First-principles data

| Compound | Space group | Case | Method | Remark | Result | measured |
|---|---|---|---|---|---|---|
| K2FeRuO6 | R3m | uniaxially strained by -1.5% along [0001] | DFT-r2SCAN | - | lattice constant a 5.229 Å; cell length c 16.98 Å; density 4.103 g/cc; average nearest-neighbor distance 2.065 Å; min. Fe–1NN distance 1.877 Å; maximum first-shell bond length around iron 1.879 Å | - |
| LiRhSe2 | P-3m1 | P = 4 GPa | DFT-HSE06 | - | lattice constant a 3.695 Å; cell length c 5.685 Å; density 6.614 g/cc; average nearest-neighbor distance 2.524 Å; min. Se–1NN distance 2.481 Å; maximum first-shell bond length around selenium 2.653 Å | - |
| bcc yttrium | - | P = 2 GPa | DFT-r2SCAN | - | lattice constant a 4.001 Å; density 4.609 g/cc; average nearest-neighbor distance 3.465 Å; ⟨d⟩ from the Y site to its 8 NNs 3.465 Å | Y (bcc, Im-3m) at ambient pressure: a = 4.08 Å (high-temperature phase); Y (β, bcc, Im-3m) at ambient pressure: density = 4.25 g/cm³ (high-temperature phase) |
| C4H20Cl6Ir2O6 | P-1 | -3% uniaxial strain along [100] | HSE06+D3 | - | lattice constant a 6.918 Å; b 7.440 Å; cell length c 8.691 Å; density 3.047 g/cc; average nearest-neighbor distance 1.286 Å; min. C–1NN distance 1.081 Å | C4H20Cl6Ir2O6 (P-1): a = 7.144, b = 7.488, c = 8.636 Å (single crystal, 100 K, single-crystal X-ray diffraction, on the paper's own axes) |
| MgHf2Ni9 | P4/mmm | biaxially strained by +0.8% in the (001) plane | DFT-r2SCAN | - | lattice constant a 3.698 Å; cell length c 10.83 Å; density 10.20 g/cc; average nearest-neighbor distance 2.568 Å; min. Ni–1NN distance 2.545 Å; maximum first-shell bond length around nickel 2.624 Å | - |
| CuIn2Bi | R3m | biaxially strained by +2.4% in the (0001) plane | DFT-r2SCAN | - | lattice constant a 4.490 Å; cell length c 17.34 Å; density 8.262 g/cc; average nearest-neighbor distance 2.764 Å; min. Bi–1NN distance 2.751 Å; maximum first-shell bond length around bismuth 3.232 Å | - |
| Sc2Te3 (scandium sesquitelluride) | Fddd | - | DFT-HSE06 | - | lattice constant a 8.303 Å; b 11.71 Å; cell length c 24.78 Å; density 5.212 g/cc; average nearest-neighbor distance 2.903 Å; min. Sc–1NN distance 2.900 Å | a = 8.222, b = 11.629, c = 24.608 Å (298 K, diffraction, on the paper's own axes); Sc2Te3 (phase not stated): density = 5.29 g/cm³ |
| Pt2Cu3Al5 | P4/mmm | uniaxially strained by +3.6% along [110] | DFT-r2SCAN | - | lattice constant a 3.135 Å; cell length c 14.03 Å; density 8.626 g/cc; average nearest-neighbor distance 2.572 Å; min. Al–1NN distance 2.552 Å; maximum first-shell bond length around aluminum 3.135 Å | - |
| LaCu7O12 | Im-3 | - | DFT-r2SCAN | - | lattice constant a 7.299 Å; density 6.625 g/cc; average nearest-neighbor distance 1.922 Å | - |
| C8H9NSe | P-1 | P = 1 GPa | r²SCAN+D3(BJ) | - | lattice constant a 6.129 Å; b 7.914 Å; cell length c 8.069 Å; density 1.831 g/cc; average nearest-neighbor distance 1.149 Å; min. C–1NN distance 1.081 Å | - |
| AgTeS2 | Pmn21 | P = 3 GPa | DFT-r2SCAN | - | lattice constant a 3.514 Å; b 7.410 Å; cell length c 7.010 Å; density 5.452 g/cc; average nearest-neighbor distance 2.361 Å; min. Te–1NN distance 2.317 Å | - |
| Sn3Si3C4Ge2 | P3m1 | P = 4 GPa | r²SCAN+rVV10 | - | lattice constant a 3.319 Å; cell length c 20.18 Å; density 5.466 g/cc; average nearest-neighbor distance 2.047 Å; min. Sn–1NN distance 2.069 Å; maximum first-shell bond length around tin 2.241 Å | - |
| TaV2C2 | R-3m | - | DFT-r2SCAN | - | lattice constant a 3.023 Å; cell length c 21.04 Å; density 9.180 g/cc; average nearest-neighbor distance 2.065 Å; min. V–1NN distance 2.026 Å; maximum first-shell bond length around vanadium 2.026 Å | - |
| NiAgCu12Ge2 | Imm2 | -1.2% biaxial strain in the (001) plane | DFT-r2SCAN | - | lattice constant a 5.112 Å; b 8.339 Å; cell length c 9.044 Å; density 9.255 g/cc; average nearest-neighbor distance 2.507 Å; min. Cu–1NN distance 2.477 Å | - |
| Ga7P5Sb2 | R3m | - | DFT-PBEsol | - | lattice constant a 3.980 Å; cell length c 68.44 Å; density 4.704 g/cc; average nearest-neighbor distance 2.387 Å; min. P–1NN distance 2.337 Å; maximum first-shell bond length around phosphorus 2.410 Å | - |
| Zr2Mn3Al | R-3m | P = 5 GPa | DFT-r2SCAN | - | lattice constant a 4.873 Å; cell length c 12.55 Å; density 7.222 g/cc; average nearest-neighbor distance 2.592 Å; ⟨d⟩ from the Al site to its 6 NNs 2.521 Å | - |
| Ti5C2N3 | Immm | - | DFT-r2SCAN | - | lattice constant a 3.020 Å; b 4.268 Å; cell length c 15.10 Å; density 5.210 g/cc; average nearest-neighbor distance 2.118 Å; min. Ti–1NN distance 2.111 Å | - |
| Pb2La2ZnW2O12 | R-3 | - | DFT-PBEsol | - | lattice constant a 5.648 Å; cell length c 26.71 Å; density 8.892 g/cc; average nearest-neighbor distance 2.050 Å | - |
| C6H4N2O | P21/c | - | HSE06+D3 | - | lattice constant a 7.996 Å; b 5.903 Å; cell length c 11.48 Å; density 1.473 g/cc; average nearest-neighbor distance 1.148 Å; β (conventional cell) 88.82 ° | a = 7.874, b = 6.058, c = 11.628 Å (single crystal, 295 K, single-crystal X-ray diffraction, on the paper's own axes) |
| SbGaSeTe2 | R3m | P = 4 GPa | r²SCAN+D3(BJ) | - | lattice constant a 3.972 Å; cell length c 28.05 Å; density 6.832 g/cc; average nearest-neighbor distance 2.795 Å; min. Sb–1NN distance 2.909 Å; maximum first-shell bond length around antimony 2.930 Å | - |
| HfTi3Se8 | C2/m | at 0.5 GPa | DFT-r2SCAN | - | lattice constant a 11.54 Å; b 7.249 Å; cell length c 6.464 Å; density 5.859 g/cc; average nearest-neighbor distance 2.520 Å; min. Se–1NN distance 2.511 Å | - |
| Na3Sc3Ga2N6 | P-6 | - | DFT-r2SCAN | - | lattice constant a 6.903 Å; cell length c 4.525 Å; density 3.800 g/cc; average nearest-neighbor distance 2.017 Å; min. Ga–1NN distance 1.864 Å; maximum first-shell bond length around gallium 1.908 Å | - |
| Cu4BeZnGe2Se6Te2 | Pm | +1.6% biaxial strain in the (001) plane | DFT-r2SCAN | - | lattice constant a 7.056 Å; b 8.002 Å; cell length c 6.916 Å; density 5.466 g/cc; average nearest-neighbor distance 2.407 Å; min. Cu–1NN distance 2.408 Å | - |
| W7Co6 | R-3m | -1.2% biaxial strain in the (10-10) plane | DFT-r2SCAN | - | lattice constant a 4.797 Å; cell length c 25.43 Å; density 16.32 g/cc; average nearest-neighbor distance 2.452 Å; min. Co–1NN distance 2.310 Å; maximum first-shell bond length around cobalt 2.923 Å | - |
| Zr5Ni4Al | P4/m | - | DFT-r2SCAN | - | lattice constant a 7.169 Å; cell length c 3.306 Å; density 7.016 g/cc; average nearest-neighbor distance 2.653 Å; min. Ni–1NN distance 2.581 Å; maximum first-shell bond length around nickel 2.869 Å | - |
| GaAl3P2Sb2 | Amm2 | - | DFT-HSE06 | - | lattice constant a 4.106 Å; b 8.211 Å; cell length c 11.65 Å; density 3.856 g/cc; average nearest-neighbor distance 2.473 Å; min. P–1NN distance 2.425 Å | - |
| Ba2SrHf3O9 | P4/mmm | P = 6 GPa | DFT-r2SCAN | - | lattice constant a 4.101 Å; cell length c 12.30 Å; density 8.362 g/cc; average nearest-neighbor distance 2.212 Å; min. Hf–1NN distance 2.017 Å; maximum first-shell bond length around hafnium 2.070 Å | - |
| MnPd8 | I4/mmm | ISPIN = 1 | DFT-PBEsol | - | lattice constant a 8.164 Å; cell length c 3.814 Å; density 11.84 g/cc; average nearest-neighbor distance 2.663 Å | - |
| MnAl12 | Im-3 | at 20 GPa | DFT-r2SCAN | - | lattice constant a 7.054 Å; density 3.583 g/cc; average nearest-neighbor distance 2.529 Å; min. Al–1NN distance 2.529 Å; maximum first-shell bond length around aluminum 2.703 Å; volume change -13.59 % | MnAl12 (1/0 cubic approximant, Im-3) at ambient pressure: a = 7.5 Å |
| CsInTlBi | R3m | - | DFT-r2SCAN | doubtful | lattice constant a 5.105 Å; cell length c 22.20 Å | - |
| AgH2OCl | Pmma | - | DFT-r2SCAN | - | lattice constant a 6.174 Å; b 4.073 Å; cell length c 5.506 Å; density 3.870 g/cc; average nearest-neighbor distance 1.530 Å; min. Cl–1NN distance 2.230 Å | - |
| VSe3 | Cmcm | at 1 GPa | r²SCAN+D3(BJ) | - | lattice constant a 3.250 Å; b 12.13 Å; cell length c 7.694 Å; density 6.306 g/cc; average nearest-neighbor distance 2.494 Å; average distance from the Se site to the atoms in its nearest-neighbour shell 2.555 Å | - |